Calculated properties

Task: estimate the r2SCAN meta-GGA result for NaFe4Sb12 [R3, rhombohedral].
Answer: volume per atom 25.6 Å³/atom

Task: estimate the r2SCAN meta-GGA result for ScNbO3 [P-3m1].
Answer: volume per atom 10.8 Å³/atom

Task: estimate the SCAN result for Be37Si5P26 [C222, orthorhombic].
Answer: volume per atom 13.7 Å³/atom

Task: estimate the r2SCAN meta-GGA result for Ag2OF2 [I-4m2, tetragonal].
Answer: volume per atom 14.3 Å³/atom

Task: estimate the r2SCAN meta-GGA result for InVO4 [Pbcn, orthorhombic].
Answer: volume per atom 11.3 Å³/atom
Experimentally, InVO4 (Cmcm) has a volume of 13.53 Å³/atom (diffraction).

Task: estimate the r2SCAN+U+rVV10 result for CaMnAl2O6 [P21/c].
Answer: volume per atom 9.7 Å³/atom

Task: estimate the r2SCAN meta-GGA result for Ca2Gd2O5 [C2/m, monoclinic].
Answer: volume per atom 14.6 Å³/atom

Task: estimate the r2SCAN+rVV10 result for InSbSe3 [C2/m, monoclinic].
Answer: volume per atom 26.8 Å³/atom

Q: What does r2SCAN meta-GGA give for ZnScO [R-3m, rhombohedral]?
A: The volume per atom is 15.1 Å³/atom.

Task: estimate the r2SCAN meta-GGA result for NiGe6 [R-3m].
Answer: volume per atom 20.1 Å³/atom

Task: estimate the r2SCAN meta-GGA result for Ba5Sc2Ru2O13 [Cmcm, orthorhombic].
Answer: volume per atom 14.2 Å³/atom

Task: estimate the r2SCAN+U+rVV10 result for CuFe(CO3)2 [C2/m, monoclinic].
Answer: volume per atom 11.3 Å³/atom

Q: What does r2SCAN+rVV10 give for AgSc2O2(PO4) [Pna2_1, orthorhombic]?
A: The volume per atom is 11.6 Å³/atom.

Q: What does r2SCAN meta-GGA give for AgPt2S3 [C2/m]?
A: The volume per atom is 18.9 Å³/atom.

Task: estimate the r2SCAN meta-GGA result for Cu7O4(AsO4)F4 [Fdd2, orthorhombic].
Answer: volume per atom 10.7 Å³/atom

Task: estimate the r2SCAN+rVV10 result for ScGaSb2 [Cmcm, orthorhombic].
Answer: volume per atom 24.3 Å³/atom

Task: estimate the r2SCAN meta-GGA result for Zn4SiN4 [Pbca, orthorhombic].
Answer: volume per atom 11.5 Å³/atom

Task: estimate the r2SCAN meta-GGA result for WCuSi2 [P6_3/mmc, hexagonal].
Answer: volume per atom 14.6 Å³/atom

Task: estimate the HSE06 hybrid DFT result for bilayer Ruddlesden–Popper La3Ni2O7 [Cmcm, orthorhombic].
Answer: volume per atom 12.6 Å³/atom
Measurements on it find a volume of 12.56 Å³/atom (diffraction).

Q: What does r2SCAN meta-GGA give for Rb2SrBeH6 [P2_1, monoclinic]?
A: The volume per atom is 16.3 Å³/atom.

Task: estimate the r2SCAN meta-GGA result for La2Co15Ni2 [R-3m, rhombohedral].
Answer: volume per atom 13.2 Å³/atom

Q: What does r2SCAN+U give for Au5VO4 [P-1, triclinic]?
A: The volume per atom is 15.8 Å³/atom.

Q: What does r2SCAN+rVV10 give for NbTeF2 [P-1, triclinic]?
A: The volume per atom is 18.3 Å³/atom.

Task: estimate the r2SCAN meta-GGA result for Rh2Nb4O15 [C2/c].
Answer: volume per atom 11.6 Å³/atom